Simulation summary

compound	space group	case	method	remark	bulk modulus [GPa]	lab value
Hf2MoC2N	Imm2, No. 44	-	PET-MAD-S 1.6 (machine-learned potential)	-	254	-
Os-Rh compound Os4Rh5	I4/mmm, No. 139	constrained to the Os4Pt5 lattice	PET-OMat-S (machine-learned potential)	-	224	-
CaMg2Ge2	I4/mmm	-	PET-OMat-S (machine-learned potential)	-	46	-
Ni-Ir-Pt compound Ni3IrPt4	I4/mmm, No. 139	-	SevenNet-l3i5 (machine-learned potential)	-	252	-
hafnium nickel arsenide (Hf4NiAs)	P4/mcc, No. 124	-	SevenNet-0 (machine-learned potential)	-	142	-
FrRbMnF5	Pmmm	-	Hartree-Fock	-	20	-
KGeP	P63mc, No. 186	-	PET-MAD-S 1.6 (machine-learned potential)	-	39	-
rubidium potassium copper arsenide (RbK4CuAs2)	R-3m, No. 166	-	DFT (r2SCAN)	-	20	-
AuCu3-type YSn3	Pm-3m, No. 221	-	DFT (r2SCAN)	-	63	-
Zr-In-Ga compound Zr3In2Ga	P4/mmm, No. 123	-	PET-OMat-S (machine-learned potential)	-	94	-
lanthanum europium nickel oxide (LaEuNi2O6)	P4/mmm, No. 123	-	MACE-MPA-0 (machine-learned potential)	-	158	-
strontium nickel copper arsenide (Sr2NiCuAs2)	P-6m2, No. 187	-	MACE-MPA-0 (machine-learned potential)	-	60	-
cerium gallium aluminum silicide (Ce2GaAl4Si)	Amm2, No. 38	-	DFT (r2SCAN)	-	77	-
Hg2Mg3S4Se	I-4m2	-	DFT (PBEsol)	-	56	-
Al7GaP2As6	Pmm2, No. 25	-	GFN1-xTB (tight binding)	-	66	-
LaCdPS	R-3m, No. 166	-	PET-MAD-S 1.6 (machine-learned potential)	-	58	-
iridium antimonide (IrSb2)	Fm-3m, No. 225	-	PET-MAD-S 1.6 (machine-learned potential)	-	117	-
InSbS3Se	P1	-	DFT (r2SCAN)	-	14	-
lead cadmium telluride (Pb3Cd2Te5)	R-3m, No. 166	-	PET-OMat-S (machine-learned potential)	-	39	-
MgB2GeN4	I-42m, No. 121	-	PET-MAD-S 1.6 (machine-learned potential)	-	252	-
Sc-Ni compound Sc2Ni3	Cmce, No. 64	-	hybrid DFT (HSE06)	-	125	-
AlSbSSe3	P1, No. 1	-	MACE-MPA-0+D3(BJ) (machine-learned potential)	doubtful: it relaxed to a cell whose proportions differ from the given one's by over 8%	23	-
Hf3Pt	Cmcm	-	PET-OMat-S (machine-learned potential)	-	127	-
V-Mo-Cr compound VMo6Cr	Cmmm, No. 65	-	hybrid DFT (HSE06)	-	277	-
Cd4ZnSeTe4	R3m	-	SevenNet-l3i5 (machine-learned potential)	-	37	-
Co4AsP3Se4	Cm	-	PET-MAD-S 1.6 (machine-learned potential)	-	129	-
Zr4Cu3Ni5Sn4	P-43m	-	PET-OMat-S (machine-learned potential)	-	133	-
Cs2NaInClF5	I4mm, No. 107	-	PET-OMat-S+D3(BJ) (machine-learned potential)	-	30	-
vanadium rhodium telluride (VRhTe)	F-43m, No. 216	-	DFT (r2SCAN)	-	124	-
yttrium lead silicide (Y2PbSi)	Amm2, No. 38	-	MACE-MPA-0 (machine-learned potential)	-	66	-
MgSc2SiSe6	R-3, No. 148	-	SevenNet-0 (machine-learned potential)	-	48	-
D022 TiAl3	-	-	hybrid DFT (HSE06)	-	115	bulk modulus = 97 GPa (ultrasonic pulse echo)